formula & symmetry & case & theory & remark & result & measured \\
\hline
manganese(II) tungstate & Cmcm, #63 & - & PBEsol+DMFT & not the ground state & largest lasting moment of a d shell in the paramagnet 4.830 μB; largest instantaneous moment of a d shell 4.848 μB & - \\
Nb$_2$Pd & I4/mcm, #140 & (1 0 1) surface plane, 6.0 Å thin film & BEEF-vdW & - & work function 4.4 eV & - \\
HfCu$_8$In$_3$ & Cm, #8 & - & DFT (r2SCAN) & - & density of states within about 0.4 eV of the Fermi level 0.260 states/eV per atom & - \\
Ta$_{15}$Ru & Pm$\bar{3}$m, #221 & neutral V$_{\mathrm{Ta}}$ (site 1 of 4), simulation box of 32 atoms & r²SCAN+D3(BJ) & - & density of states within about 0.4 eV of the Fermi level 1.030 states/eV per atom & - \\
PrRh2Si2 & I4/mmm, no. 139 & - & PBEsol+DMFT & - & largest lasting moment of a d shell in the paramagnet 0.047 μB; largest instantaneous moment of a d shell 1.187 μB; mass enhancement of the quasiparticles 1.044 & - \\
ordered Ga$_{0.25}$Al$_{0.75}$N & I$\bar{4}$2m, #121 & - & DD-r²SCANH & - & calculated widest gap near the Fermi level 5.512 eV; calculated gap between filled and empty levels 5.512 eV & Ga0.25Al0.75N (alloy, P63mc): band gap 5.2 eV (film, doped, 295 K, photoluminescence) \\
Si$_3$CSn$_2$ & Cm, #8 & (0 1 0) surface plane, 5.8 Å thin film & r²SCAN+SOC & - & density of states within about 0.2 eV of the Fermi level 0.340 states/eV per atom & - \\
BaYAgS2Se & Cmcm & As substituting for Se, 1 in 6 & r²SCAN+D3(BJ) & - & substitution energy 2.3 eV & - \\
Hf4ZrC2N3 & C2/m & (100) surface, 14.0 Å film & DFT (PBEsol) & - & work function 3.8 eV & - \\
NbCoP & P$\bar{6}$2m, #189 & - & DFT (PBEsol) & - & volume 13 Å³/atom & - \\
MgTiTa2O8 & C2 & Bi substituting for Ti, 1 in 4 & r²SCAN+D3(BJ) & - & calculated widest gap near the Fermi level 1.787 eV; calculated gap between filled and empty levels 0.327 eV & - \\
TiPt4 & Imma & (001) surface, 14.0 Å film & DFT (r2SCAN) & - & density of states within about 0.2 eV of the Fermi level 0.809 states/eV per atom & - \\